Within PBE+D3(BJ), perovskite KMgF3 (space group Pm-3m) is found to have a relative permittivity εr (electronic contribution, averaged over directions) of 2.069, a polarization-averaged long-wavelength refractive index of 1.438 and a birefringence (ne − no) of 0.000. Experiment gives it an electronic permittivity of 2.04 (cubic perovskite) and a refractive index of 1.404 (at 632.8 nm). NaLi2Sc3N3Cl3 (space group Cm) was studied in PBEsol, where its relative permittivity εr (electronic contribution, averaged over directions) equals 5.053 and its polarization-averaged long-wavelength refractive index equals 2.248. Na6BiSbO8 (space group P2) was studied in PBE (remark: doubtful), where its relative permittivity εr (electronic contribution, averaged over directions) equals 3.739 and its polarization-averaged long-wavelength refractive index equals 1.934. Within PBEsol, Na2SbPN4 (space group I-4) is found to have a relative permittivity εr (electronic contribution, averaged over directions) of 4.878, a polarization-averaged long-wavelength refractive index of 2.208 and a birefringence (ne − no) of 0.038. Mg2CdZnO4 (space group P3m1) was studied in PBE+D3(BJ) (remark: doubtful), where its relative permittivity εr (electronic contribution, averaged over directions) equals 4.098. Al3BP4 (space group P-43m) was studied in PBEsol (remark: doubtful), where its relative permittivity εr (electronic contribution, averaged over directions) equals 9.594 and its polarization-averaged long-wavelength refractive index equals 3.097. GeSiN2O (space group P21) was studied in PBE, where its relative permittivity εr (electronic contribution, averaged over directions) equals 3.705 and its polarization-averaged long-wavelength refractive index equals 1.925. Within PBEsol, Sc3InGa2N6 (space group Cm) (remark: doubtful) is found to have a relative permittivity εr (electronic contribution, averaged over directions) of 9.497 and a polarization-averaged long-wavelength refractive index of 3.082. Ga3AsP2O12 (space group C2) was studied in PBEsol, where its relative permittivity εr (electronic contribution, averaged over directions) equals 2.886 and its polarization-averaged long-wavelength refractive index equals 1.699. LaYO3 (space group P21/m) was studied in PBE, where its relative permittivity εr (electronic contribution, averaged over directions) equals 4.609 and its polarization-averaged long-wavelength refractive index equals 2.147. Within PBEsol, In2VPO8 (space group Amm2) is found to have a relative permittivity εr (electronic contribution, averaged over directions) of 3.739 and a polarization-averaged long-wavelength refractive index of 1.934. TiSiO4 (space group Cmmm) was studied in PBEsol (remark: doubtful), where its relative permittivity εr (electronic contribution, averaged over directions) equals 5.715 and its polarization-averaged long-wavelength refractive index equals 2.391. Zn2TeS (space group P-4m2) was studied in PBE+U+D3(BJ) (remark: doubtful), where its relative permittivity εr (electronic contribution, averaged over directions) equals 7.360. HfTi2SiO8 (space group Pm) was studied in PBEsol, where its relative permittivity εr (electronic contribution, averaged over directions) equals 5.961 and its polarization-averaged long-wavelength refractive index equals 2.442. Na7LiSe4 (space group P-43m) was studied in r2SCAN+D3(BJ), where its relative permittivity εr (electronic contribution, averaged over directions) equals 3.577, its polarization-averaged long-wavelength refractive index equals 1.891 and its birefringence (ne − no) equals 0.000. Within PBEsol, LiAlC (space group F-43m) (remark: doubtful) is found to have a relative permittivity εr (electronic contribution, averaged over directions) of 7.330 and a polarization-averaged long-wavelength refractive index of 2.708. Within PBEsol, LuAlO3 (space group R3c) is found to have a relative permittivity εr (electronic contribution, averaged over directions) of 3.992, a polarization-averaged long-wavelength refractive index of 1.998 and a birefringence (ne − no) of -0.043. Measurements on LuAlO3 (Pnma) find a refractive index of 1.94 (single crystal, at 365 nm, Ce-activated). CaPbHf2O6 (space group Pmm2) was studied in PBEsol, where its relative permittivity εr (electronic contribution, averaged over directions) equals 5.074 and its polarization-averaged long-wavelength refractive index equals 2.252. MgZn5S3Te3 (space group P31m) was studied in r2SCAN (remark: doubtful), where its relative permittivity εr (electronic contribution, averaged over directions) equals 6.279 and its polarization-averaged long-wavelength refractive index equals 2.506. Within PBEsol, Ag2AlGaTe4 (space group I-4) (remark: doubtful) is found to have a relative permittivity εr (electronic contribution, averaged over directions) of 10.87 and a polarization-averaged long-wavelength refractive index of 3.296. Within PBEsol, zinc-blende ScN (space group F-43m) is found to have a relative permittivity εr (electronic contribution, averaged over directions) of 6.690, a polarization-averaged long-wavelength refractive index of 2.586 and a birefringence (ne − no) of 0.000. In experiments on ScN (Fm-3m), the electronic permittivity is 8.3 (film, spectroscopic ellipsometry) and the refractive index is 2.46. Within PBE, Al3BN4 (space group P-43m) is found to have a relative permittivity εr (electronic contribution, averaged over directions) of 4.816. Within PBEsol, K2PdBrCl3 (space group Amm2) is found to have a relative permittivity εr (electronic contribution, averaged over directions) of 2.937 and a polarization-averaged long-wavelength refractive index of 1.714. BPS4 (space group I-4) was studied in PBEsol, where its relative permittivity εr (electronic contribution, averaged over directions) equals 6.615, its polarization-averaged long-wavelength refractive index equals 2.572 and its birefringence (ne − no) equals -0.018.